Calculated properties

Formula & Symmetry & Case & Theory & Remark & Result & measured \\
\hline
Sc$_4$SiS$_2$ & Cmcm, No. 63 & (011) surface plane & DFT-r2SCAN & - & vacuum work function 2.7 eV & - \\
PbCeV2O8 & I-4m2 & - & r2SCAN+U+rVV10 & - & shear modulus μ 34 GPa; Young's modulus of elasticity 92 GPa & - \\
BiSbSe3 & Pnma & - & HSE06+D3 & - & calculated minimum direct energy gap 1.27 eV; calculated density 7.25 g/cc; decomposition energy (negative if stable) -2 meV per atom & - \\
Cu$_2$Ga$_2$TeS$_3$ & C2, No. 5 & - & r2SCAN+rVV10 & - & first-step O$_2$ uptake by mass 1.3 % & - \\
Mn$_5$Fe & Cmmm, No. 65 & (151) surface plane & DFT-r2SCAN & - & surface energy γ 2.0 J/m² & - \\
AgCdInSe3 & Cm & - & r2SCAN+rVV10 & - & magnetic moment per atom 0.0 μ_B/atom & - \\
Ag$_2$MgSiSe$_4$ & I$\bar{4}$, No. 82 & - & r2SCAN+rVV10 & without LO-TO splitting & top zone-centre optical mode 402 cm^-1 & - \\
MnNiAs & Pnma & (111) surface & DFT-r2SCAN & - & vacuum work function 4.5 eV & - \\
K$_4$CdAs$_2$ & R$\bar{3}$m, No. 166 & - & r2SCAN+rVV10 & - & K$_0$ 17 GPa & - \\
Nb$_3$SeS$_3$ & P6$_3$/m, No. 176 & - & the RPA on formation and cohesion (on r2SCAN's orbitals) & - & cohesive energy E$_{coh}$ from ACFDT-RPA 5.65 eV/atom; random-phase-approximation (RPA) formation energy -1.16 eV/atom & - \\
Ti$_4$PdCu & P4/mmm, No. 123 & - & OFR2 & - & magnetic moment per atom 0.0 μ_B/atom & - \\
ordered AlSb$_{0.125}$As$_{0.875}$ & F$\bar{4}$3m, No. 216 & - & diffusion Monte Carlo on cohesion (with LDA's fixed nodes) & - & diffusion Monte Carlo cohesive energy 3.75 eV/atom & - \\
Y2ZnSi3 & Fddd & (130) surface & DFT-r2SCAN & - & vacuum work function 4.1 eV & - \\
BaEr$_2$CoO$_5$ & Immm, No. 71 & - & r2SCAN+U & - & average volume per atom 14 Å^3/atom & volume 13.67 Å³/atom (diffraction) \\
delafossite PdRhO$_2$ & - & - & DFT-r2SCAN & - & average volume per atom 12 Å^3/atom & - \\
mercuric molybdate (HgMoO$_4$) & C2/c, No. 15 & - & r2SCAN+U & - & shear modulus μ 34 GPa; Young's modulus of elasticity 89 GPa & - \\
osmium digermanide (OsGe$_2$) & C2/m, No. 12 & (111) surface plane & DFT-r2SCAN & - & surface energy γ 1.5 J/m² & - \\
TlCo$_3$O$_6$ & C2/m, No. 12 & - & r2SCAN+U & - & calculated density 7.16 g/cc; decomposition energy (negative if stable) 44 meV per atom & - \\
YP5 & P21/m & - & DFT-r2SCAN & - & shear modulus μ 46 GPa; Young's modulus of elasticity 114 GPa & - \\
CrTi2F9 & C2 & - & r2SCAN+U & - & calculated density 2.98 g/cc; decomposition energy (negative if stable) 13 meV per atom & - \\
Th$_3$Al$_2$C$_2$ & I4/mmm, No. 139 & - & DFT-r2SCAN & - & heat of formation -0.5 eV/atom & - \\
RaMn$_2$As$_2$ & I4/mmm, No. 139 & - & DFT-r2SCAN & - & magnetic moment per atom 0.0 μ_B/atom & - \\
ZnSnSbP & Cc, No. 9 & - & DFT-HSE06 & - & calculated band gap 0.9 eV & - \\
NaSrAs & P-62m & - & diffusion Monte Carlo on cohesion (with LDA's fixed nodes) & - & diffusion Monte Carlo cohesive energy 2.91 eV/atom & - \\
BaN2 & C2/c & no spin & DFT-r2SCAN & - & average volume per atom 18 Å^3/atom & BaN2 (C2/c): volume 18.39 Å³/atom (295 K, diffraction) \\
Sr$_3$InP$_3$ & Pnma, No. 62 & - & DFT-r2SCAN & - & magnetic moment per atom 0.0 μ_B/atom & - \\
Dy$_4$NiAl & F$\bar{4}$3m, No. 216 & (111) surface plane, spin-unpolarized & DFT-r2SCAN & - & surface energy γ 1.2 J/m² & - \\
ordered Hf$_{0.75}$Zr$_{0.25}$O$_2$ & I$\bar{4}$2m, No. 121 & - & DFT-r2SCAN & - & K$_0$ 197 GPa & - \\
Th$_2$C$_2$Bi & C2/c, No. 15 & - & DFT-r2SCAN & - & heat of formation -0.6 eV/atom & - \\
Ba$_3$Al$_2$P$_4$ & Pnma, No. 62 & - & diffusion Monte Carlo on cohesion (with LDA's fixed nodes) & - & diffusion Monte Carlo cohesive energy 4.09 eV/atom & - \\
Tc$_2$FeAl$_3$ & Pmmm, No. 47 & (103) surface plane & DFT-r2SCAN & - & vacuum work function 4.5 eV & - \\
dialuminum triselenide (Al$_2$Se$_3$) & Cc, No. 9 & - & DFT-r2SCAN & - & magnetic moment per atom 0.0 μ_B/atom & - \\